Computed values

At the DFT-PBE level, bromine incorporated on the chlorine sublattice (BrCl) in a sheet of ScCl₃ (1-in-24 replacement) shows an E_vac − E_CBM of 4.3 eV. At the DFT-PBE level, the (11-20) facet of trigonal ordered In₀.₅Ga₀.₅Bi in P3m1 (film thickness 4.7 Å) shows an E_vac − E_CBM of 3.5 eV. At the PBE+D3 level, the (010) facet of demicheleite-(I) (BiSI) (film thickness 8.3 Å) shows an E_vac − E_CBM of 3.7 eV. In experiments on BiSI (Pnma), the electron affinity is 4.3 eV (film, nanostructure, UPS ionisation energy minus optical gap). At the PBE+D3(BJ) level, a 2D slab of monoclinic ZrSn₂S₆ in C2/m (1L nanosheet) shows an E_vac − E_CBM of 5.6 eV. According to r2SCAN+D3(BJ), the (0001) facet of 4H-Ge (6.6 Å layer with hydrogen surface passivation) has an E_vac − E_CBM of 3.8 eV. At the DFT-PBEsol level, the (11-20) facet of trigonal Mg₂Zn₂S₃Se in P3m1 (film thickness 9.8 Å) shows an E_vac − E_CBM of 3.4 eV. At the PBE+D4 level, the (11-20) facet of rhombohedral ordered AlP₀.₅As₀.₅ in R3m (film thickness 9.9 Å) shows an E_vac − E_CBM of 4.6 eV. At the DFT-PBEsol level, the (010) facet of anticotunnite Na₂S (film thickness 4.3 Å) shows an E_vac − E_CBM of 1.5 eV. According to RPBE, the (100) facet of tetragonal KCdSb in P4/nmm (film thickness 9.6 Å) has an E_vac − E_CBM of 2.4 eV. According to PBE+D4, the (110) facet of zinc-blende InN (film thickness 7.1 Å) has an E_vac − E_CBM of 4.7 eV. As measured, InN (P63mc) has an electron affinity of 5.7 eV. According to DFT (r2SCAN), the (0001) facet of hexagonal Sn in P6₃/mmc (22.6 Å layer with hydrogen surface passivation) has an E_vac − E_CBM of 4.5 eV. At the DFT-PBE level, the (0001) surface of NaMo3S3 in P63/m (8.9 Å film) shows an E_vac − E_CBM of 4.3 eV. At the PW91 level, the (100) surface of Ta2O5 in Cmmm (3.9 Å film) shows an E_vac − E_CBM of 4.1 eV. Experimentally, Ta2O5 (phase not stated) has an electron affinity of 3.3 eV. At the DFT (LDA) level, the (11-20) facet of rhombohedral Y₂ScAlN₄ in R3m (film thickness 4.9 Å) shows an E_vac − E_CBM of 2.9 eV. At the DFT-PBEsol level, a sheet of SnGeH (with Br for the outermost H) (remark: doubtful: the k-points may have missed a band edge, or a crossing of bands) shows an E_vac − E_CBM of 5.7 eV. According to vdW-DF-C09, a 2D slab of rhombohedral Bi₂Te₃ in R-3m (2-layer) has an E_vac − E_CBM of 4.4 eV. Measurements on Bi2Te3 (R-3m) find an electron affinity of 5.2 eV.